Calculated properties

HfVSi2 (Pmmm) / PET-MAD-S 1.6 (machine-learned potential) / volume: 15.1 Å³ per atom
wurtzite mercury telluride, relaxed from Cmc2_1 / optB88-vdW / volume: 36.6 Å³ per atom [observed: HgTe (F-43m): volume = 33.50 Å³/atom (diffraction)]
MgZnO2 (P3m1), -1.5% biaxial strain in the (0001) plane / DFT (LDA) / volume: 11.3 Å³ per atom
Ta2NbC3 (Pmc21) / DFT-PBE / volume: 12.1 Å³ per atom
In5Sb3As2 (I-4m2) / DFT-PBE / volume: 33.7 Å³ per atom
ScGaN2 (P4/mmm) / PW91 / volume: 10.8 Å³ per atom
Cd3HgZn2Se6 (Cm) / PET-OMAD-S (machine-learned potential) / volume: 26.2 Å³ per atom
ZnI2O6 (P21), ε_biax = +1.5% in the (001) plane / PET-MAD-S 1.6 (machine-learned potential) / volume: 14.9 Å³ per atom
WMo2Si6 (C222), +1.6% axial strain in the [010] direction / TPSS / volume: 13.4 Å³ per atom
Li6O2ClBr (P4/mmm), ε_biax = -1% in the (001) plane / DFT (LDA) / volume: 11.0 Å³ per atom
SnGeSi14 (P-42m), +4.5% axial strain in the [001] direction / DFT-PBEsol / volume: 21.4 Å³ per atom
Ca3Cu2O4Cl2 (I4/mmm), +1.2% axial strain in the [001] direction / DFT (r2SCAN) / volume: 14.5 Å³ per atom
In2AsSb (R-3m) / DFT-PBE / volume: 26.4 Å³ per atom
GaAlO3 (I4/mcm) / SevenNet-0 (machine-learned potential) / volume: 9.9 Å³ per atom
SiO2 (silica) (P6322) / CHGNet 0.3.0 (machine-learned potential) / volume: 16.2 Å³ per atom [observed: SiO2 (P3121): volume = 12.62 Å³/atom (diffraction)]
Zr2Ag (I4/mmm), P = 6 GPa / PET-OMAD-S (machine-learned potential) / volume: 19.2 Å³ per atom [observed: Zr2Ag (I4/mmm) at ambient pressure: volume = 21.08 Å³/atom (diffraction)]
RuMo (P3m1) / DFT-PBE / volume: 14.9 Å³ per atom
SnTe2 (Fd-3m), -3% biaxial strain in the (001) plane / PET-MAD-S 1.6 (machine-learned potential) / volume: 32.7 Å³ per atom
ZnSnS2 (P4/nmm), P = 2 GPa / rev-vdW-DF2 / volume: 22.7 Å³ per atom
MgAgAs-type TiPtGe / DFT (r2SCAN) / volume: 17.5 Å³ per atom
SnSi3 (P3m1) / GFN1-xTB (tight binding) / volume: 24.2 Å³ per atom
TaVSe5 (I4mm), at 2 GPa / PET-MAD-S 1.6 (machine-learned potential) / volume: 35.1 Å³ per atom
WAs (I41md) / MACE-MPA-0 (machine-learned potential) / volume: 16.0 Å³ per atom
gamma-triphosphorus pentanitride, P = 2 GPa / DFT-PBEsol / volume: 9.2 Å³ per atom [observed: P3N5 (Imm2) at ambient pressure: volume = 9.25 Å³/atom (diffraction)]